{"compound": "NiFe", "space_group": "I41/amd", "expt.": "NiFe (P4/mmm): volume = 11.49 Å³/atom (diffraction)", "method": "PBE", "cell volume per atom [Å³ per atom]": 11.4}
{"compound": "monoclinic HfO2", "space_group": "P21/c", "expt.": "volume = 11.53 Å³/atom (diffraction)", "method": "r2SCAN+rVV10", "cell volume per atom [Å³ per atom]": 11.3}
{"compound": "Y2O3", "space_group": "R-3c", "system": "-1.6% biaxial strain parallel to (11-20)", "expt.": "unstrained Y2O3 (Ia-3): volume = 14.87 Å³/atom (diffraction)", "method": "PBE", "cell volume per atom [Å³ per atom]": 14.5}
{"compound": "LuTiO3Cl", "space_group": "C2/m", "system": "-1.6% biaxial strain parallel to (010)", "method": "PBE", "cell volume per atom [Å³ per atom]": 14.4}
{"compound": "Co", "space_group": "Fm-3m", "expt.": "volume = 11.13 Å³/atom (291 K, diffraction)", "method": "SevenNet-0 (machine-learned potential)", "cell volume per atom [Å³ per atom]": 10.9}
{"compound": "SnSi3", "space_group": "R3m", "system": "uniaxial strain ε = -1.5% along [0001]", "method": "RPBE", "cell volume per atom [Å³ per atom]": 24.5}
{"compound": "CsRbMnCl4", "space_group": "I4mm", "system": "spins alternating (110) planes", "method": "PBE", "cell volume per atom [Å³ per atom]": 31.5}
{"compound": "D022 NbNi3", "expt.": "volume = 12.14 Å³/atom (diffraction)", "method": "PBEsol", "cell volume per atom [Å³ per atom]": 11.9}